LDA gives SnPd6Hf (P4/mmm, no. 123) (remark: doubtful: it includes the strain energy of another functional's geometry) a formation energy from the elements of -0.73 eV/atom. HSE06 gives Sn4Rh (P3121, no. 152) (+2% biaxial strain in the (11-20) plane) a calculated band-gap energy of 0.00 eV. r2SCAN gives SnGaKS4 (I-4, no. 82) a θD from the mean sound velocity of 210.2 K. PBEsol+SOC gives InAu (P4/mmm, no. 123) a DOS near EF (about ±0.2 eV) of 0.378 states/eV per atom and a mean magnitude of the group velocity on the Fermi surface of 10.84 10⁵ m/s. DSH gives CuLi2PS4 (I-42m, no. 121) a calculated band-gap energy of 3.44 eV. MS-B86bl predicts that Ga2NiFe4 (R-3m, no. 166) (-1.5% biaxial strain in the (0001) plane) has a net spin moment of 1.27 μB per atom. GAM gives ordered In0.8Ga0.2Sb0.4As0.6 (Cm, no. 8) (-1% biaxial strain in the (100) plane) a total energy per atom referenced to zero strain of 1.831 meV/atom and a mean in-plane normal stress in the tension-positive convention of -0.851 GPa. TASK predicts that TaSn2SSe5 (P3m1) (-2.25% biaxial strain in the (0001) plane, other dimensions held) has a DOS near EF (about ±0.2 eV) of 0.223 states/eV per atom. rev-vdW-DF2 gives Hf3PtSe8 (P1) (-3% biaxial strain in the (001) plane) (remark: doubtful: the gap is so narrow that the bands may be crossed or inverted) a calculated lowest direct band-gap energy E_dir of 0.241 eV. HSE06 gives SnNiCu2O4 (P2/m, no. 10) (spins up-down-up-down) a maximum site-projected spin moment of 1.700 μB and a ΔE with respect to the FM-start solution of -3.007 meV per Ni atom. TM predicts that Al5CuIrTi (P3m1, no. 156) has a cell volume per atom of 15.2 Å3/atom. r²SCAN+rVV10 predicts that PtSn2VS8 (P2/m, no. 10) has a mean distance d_avg of the 6 nearest atoms from the V site of 2.418 angstrom. r2SCAN gives Zn3FeLu4 (P4/mmm, no. 123) a DOS near EF (about ±0.2 eV) of 0.610 states/eV per atom, a modulus of rigidity (Hill average) of 46.26 GPa, a VRH Young's modulus of 116.6 GPa, a second-order elastic constant C11 of 133.0 GPa, a second-order elastic constant C12 of 47.60 GPa and a second-order elastic constant C13 of 63.31 GPa. PET-OMat-S (machine-learned potential) gives CrBiTe2 (R-3m) a cell volume per atom of 30.3 Å3/atom. PBEsol gives PtWTiSi3 (Amm2, no. 38) a DOS near EF (about ±0.2 eV) of 0.583 states/eV per atom. PBEsol predicts that PdCuBa4Si6 (Fmm2, no. 42) has a DOS near EF (about ±0.4 eV) of 0.485 states/eV per atom, a modulus of rigidity (Hill average) of 34.48 GPa, a VRH Young's modulus of 87.15 GPa, a Poisson's ratio νH in the Hill approximation of 0.264, a speed of sound (longitudinal, polycrystalline) of 4.638 km s⁻¹ and an aggregate shear-wave velocity VS of 2.627 km s⁻¹. PBEsol predicts that Co4FeRe3 (I4/mmm, no. 139) has a speed of sound (longitudinal, polycrystalline) of 5.915 km s⁻¹, an aggregate shear-wave velocity VS of 3.235 km s⁻¹ and a θD from the mean sound velocity of 472.6 K. TM gives rock-salt SnSe (Fm-3m) an energy difference ΔE with respect to the I4/mmm phase of -40.24 meV/atom. r2SCAN gives ordered Mg0.25Cd0.25Hg0.5Se (P3m1, no. 156) (P3m1 order with 20% unlike pairs) a cell volume per atom of 28.6 Å3/atom. LDA predicts that Mn2SiSe4 (I-42m) (remark: doubtful) has a reciprocal of the direction-averaged inverse hole effective mass of 1.776 mₑ. When ThN (Fm-3m) is measured, the volume is 17.01 Å³/atom (diffraction). CHGNet 0.3.0 (machine-learned potential) gives rock-salt thorium mononitride (Fm-3m, no. 225) a cell volume per atom of 17.3 Å3/atom. MACE-MPA-0+D3(BJ) (machine-learned potential) gives SrScAgTe3 (C2/m) a modulus of rigidity (Hill average) of 21.36 GPa, a VRH Young's modulus of 54.86 GPa, an energy difference ΔE with respect to the P21/m phase of 64.74 meV/atom, a Poisson's ratio νH in the Hill approximation of 0.284, a speed of sound (longitudinal, polycrystalline) of 3.443 km s⁻¹ and an aggregate shear-wave velocity VS of 1.891 km s⁻¹. MS-B86bl predicts that PdCuAsO (P4/nmm) (+0.75% biaxial strain in the (001) plane) has a DOS near EF (about ±0.2 eV) of 0.538 states/eV per atom. SG4 gives Ir2As3N (P21, no. 4) a cell volume per atom of 15.4 Å3/atom.